Simulation summary

Task: estimate the r2SCAN, harmonic result for TaRhGe (#62) (element: Ge).
Answer: lowest optical phonon at Γ (negative if imaginary) by r2SCAN 85 cm⁻¹, highest phonon at Γ without the LO shift by r2SCAN 289 cm⁻¹, lowest phonon among the waves that double the cell (negative if imaginary) by r2SCAN 56 cm⁻¹, most imaginary phonon (negative, or 0 if there is none) by r2SCAN 0 cm⁻¹, top of the phonon spectrum by r2SCAN 297 cm⁻¹ and mean phonon frequency by r2SCAN 174 cm⁻¹

Task: estimate the r2SCAN, harmonic result for Li₃Pd₂ (#166).
Answer: lowest optical phonon at Γ (negative if imaginary) by r2SCAN 35 cm⁻¹, highest phonon at Γ without the LO shift by r2SCAN 408 cm⁻¹, lowest phonon among the waves that double the cell (negative if imaginary) by r2SCAN 14 cm⁻¹, most imaginary phonon (negative, or 0 if there is none) by r2SCAN 0 cm⁻¹, top of the phonon spectrum by r2SCAN 446 cm⁻¹ and mean phonon frequency by r2SCAN 236 cm⁻¹

Q: What does r2SCAN, harmonic give for Li₄MoO₅ (#2)?
A: The lowest optical phonon at Γ (negative if imaginary) by r2SCAN is 82 cm⁻¹, the highest phonon at Γ without the LO shift by r2SCAN is 822 cm⁻¹, the lowest phonon among the waves that double the cell (negative if imaginary) by r2SCAN is 53 cm⁻¹, the most imaginary phonon (negative, or 0 if there is none) by r2SCAN is 0 cm⁻¹, the top of the phonon spectrum by r2SCAN is 860 cm⁻¹ and the mean phonon frequency by r2SCAN is 390 cm⁻¹.

Q: What does r2SCAN+rVV10, harmonic give for Cs₂K₂ZnP₂ (#166) (element: K)?
A: The lowest optical phonon at Γ (negative if imaginary) by r2SCAN is 42 cm⁻¹, the highest phonon at Γ without the LO shift by r2SCAN is 419 cm⁻¹, the lowest phonon among the waves that double the cell (negative if imaginary) by r2SCAN is 24 cm⁻¹, the most imaginary phonon (negative, or 0 if there is none) by r2SCAN is 0 cm⁻¹, the top of the phonon spectrum by r2SCAN is 445 cm⁻¹ and the mean phonon frequency by r2SCAN is 117 cm⁻¹.

Task: estimate the r2SCAN, harmonic result for BaLa₂O₄ (#62) (element: Ba).
Answer: lowest optical phonon at Γ (negative if imaginary) by r2SCAN 44 cm⁻¹, highest phonon at Γ without the LO shift by r2SCAN 538 cm⁻¹, lowest phonon among the waves that double the cell (negative if imaginary) by r2SCAN 31 cm⁻¹, most imaginary phonon (negative, or 0 if there is none) by r2SCAN 0 cm⁻¹, top of the phonon spectrum by r2SCAN 549 cm⁻¹ and mean phonon frequency by r2SCAN 223 cm⁻¹

Task: estimate the harmonic phonons (r2SCAN, with PBE+U's Born charges) result for NiO (Fm-3m).
Answer: lowest optical phonon at Γ (negative if imaginary) by r2SCAN 369 cm⁻¹, highest phonon at Γ without the LO shift by r2SCAN 393 cm⁻¹, lowest phonon among the waves that double the cell (negative if imaginary) by r2SCAN 179 cm⁻¹, most imaginary phonon (negative, or 0 if there is none) by r2SCAN 0 cm⁻¹, top of the phonon spectrum by r2SCAN 590 cm⁻¹ and mean phonon frequency by r2SCAN 316 cm⁻¹
Measurements on it find a highest zone-centre phonon of 399 cm⁻¹ (at room temperature, by infrared reflectivity, on a single crystal).

Q: What does r2SCAN, harmonic give for ThB₂C₂ (#127)?
A: The lowest optical phonon at Γ (negative if imaginary) by r2SCAN is 112 cm⁻¹, the highest phonon at Γ without the LO shift by r2SCAN is 1286 cm⁻¹, the lowest phonon among the waves that double the cell (negative if imaginary) by r2SCAN is 95 cm⁻¹, the most imaginary phonon (negative, or 0 if there is none) by r2SCAN is 0 cm⁻¹, the top of the phonon spectrum by r2SCAN is 1286 cm⁻¹ and the mean phonon frequency by r2SCAN is 551 cm⁻¹.

Q: What does r2SCAN, harmonic give for Li₂ZnO₂ (#164)?
A: The lowest optical phonon at Γ (negative if imaginary) by r2SCAN is 174 cm⁻¹, the highest phonon at Γ without the LO shift by r2SCAN is 587 cm⁻¹, the lowest phonon among the waves that double the cell (negative if imaginary) by r2SCAN is 93 cm⁻¹, the most imaginary phonon (negative, or 0 if there is none) by r2SCAN is 0 cm⁻¹, the top of the phonon spectrum by r2SCAN is 716 cm⁻¹ and the mean phonon frequency by r2SCAN is 383 cm⁻¹.

Q: What does r2SCAN+rVV10, harmonic give for BaRh₂Sb₂ (#139) (element: Sb)?
A: The lowest optical phonon at Γ (negative if imaginary) by r2SCAN is 85 cm⁻¹, the highest phonon at Γ without the LO shift by r2SCAN is 221 cm⁻¹, the lowest phonon among the waves that double the cell (negative if imaginary) by r2SCAN is 41 cm⁻¹, the most imaginary phonon (negative, or 0 if there is none) by r2SCAN is 0 cm⁻¹, the top of the phonon spectrum by r2SCAN is 227 cm⁻¹ and the mean phonon frequency by r2SCAN is 131 cm⁻¹.

Q: What does r2SCAN+rVV10, harmonic give for NaCuTe (#129) (element: Cu)?
A: The lowest optical phonon at Γ (negative if imaginary) by r2SCAN is -26 cm⁻¹, the highest phonon at Γ without the LO shift by r2SCAN is 174 cm⁻¹, the lowest phonon among the waves that double the cell (negative if imaginary) by r2SCAN is -31 cm⁻¹, the most imaginary phonon (negative, or 0 if there is none) by r2SCAN is -31 cm⁻¹ and the top of the phonon spectrum by r2SCAN is 189 cm⁻¹.

Q: What does r2SCAN, harmonic give for Cs2TlIrCl6 (Fm-3m) (element: Cs)?
A: The lowest optical phonon at Γ (negative if imaginary) by r2SCAN is 32 cm⁻¹, the highest phonon at Γ without the LO shift by r2SCAN is 327 cm⁻¹, the lowest phonon among the waves that double the cell (negative if imaginary) by r2SCAN is 26 cm⁻¹, the most imaginary phonon (negative, or 0 if there is none) by r2SCAN is 0 cm⁻¹, the top of the phonon spectrum by r2SCAN is 327 cm⁻¹ and the mean phonon frequency by r2SCAN is 126 cm⁻¹.

Task: estimate the r2SCAN+rVV10, harmonic result for Pd₃W₄S₁₄ (#149).
Answer: lowest optical phonon at Γ (negative if imaginary) by r2SCAN 3 cm⁻¹, highest phonon at Γ without the LO shift by r2SCAN 446 cm⁻¹, lowest phonon among the waves that double the cell (negative if imaginary) by r2SCAN 2 cm⁻¹, most imaginary phonon (negative, or 0 if there is none) by r2SCAN 0 cm⁻¹, top of the phonon spectrum by r2SCAN 446 cm⁻¹ and mean phonon frequency by r2SCAN 266 cm⁻¹

Task: estimate the r2SCAN, harmonic result for BaPbF₄ (#166).
Answer: lowest optical phonon at Γ (negative if imaginary) by r2SCAN 43 cm⁻¹, highest phonon at Γ without the LO shift by r2SCAN 297 cm⁻¹, lowest phonon among the waves that double the cell (negative if imaginary) by r2SCAN 25 cm⁻¹, most imaginary phonon (negative, or 0 if there is none) by r2SCAN 0 cm⁻¹, top of the phonon spectrum by r2SCAN 338 cm⁻¹ and mean phonon frequency by r2SCAN 165 cm⁻¹

Q: What does r2SCAN+rVV10, harmonic give for CsAuTe (#51) (element: Te)?
A: The lowest optical phonon at Γ (negative if imaginary) by r2SCAN is 40 cm⁻¹, the highest phonon at Γ without the LO shift by r2SCAN is 199 cm⁻¹, the lowest phonon among the waves that double the cell (negative if imaginary) by r2SCAN is 21 cm⁻¹, the most imaginary phonon (negative, or 0 if there is none) by r2SCAN is 0 cm⁻¹, the top of the phonon spectrum by r2SCAN is 205 cm⁻¹ and the mean phonon frequency by r2SCAN is 75 cm⁻¹.

Q: What does r2SCAN, harmonic give for NaCa₃SbO₆ (#167) (element: Sb)?
A: The lowest optical phonon at Γ (negative if imaginary) by r2SCAN is 121 cm⁻¹, the highest phonon at Γ without the LO shift by r2SCAN is 680 cm⁻¹, the lowest phonon among the waves that double the cell (negative if imaginary) by r2SCAN is 79 cm⁻¹, the most imaginary phonon (negative, or 0 if there is none) by r2SCAN is 0 cm⁻¹, the top of the phonon spectrum by r2SCAN is 688 cm⁻¹ and the mean phonon frequency by r2SCAN is 322 cm⁻¹.

Task: estimate the r2SCAN, harmonic result for YbYSn₄ (#38).
Answer: lowest optical phonon at Γ (negative if imaginary) by r2SCAN 51 cm⁻¹, highest phonon at Γ without the LO shift by r2SCAN 173 cm⁻¹, lowest phonon among the waves that double the cell (negative if imaginary) by r2SCAN 35 cm⁻¹, most imaginary phonon (negative, or 0 if there is none) by r2SCAN 0 cm⁻¹, top of the phonon spectrum by r2SCAN 177 cm⁻¹ and mean phonon frequency by r2SCAN 98 cm⁻¹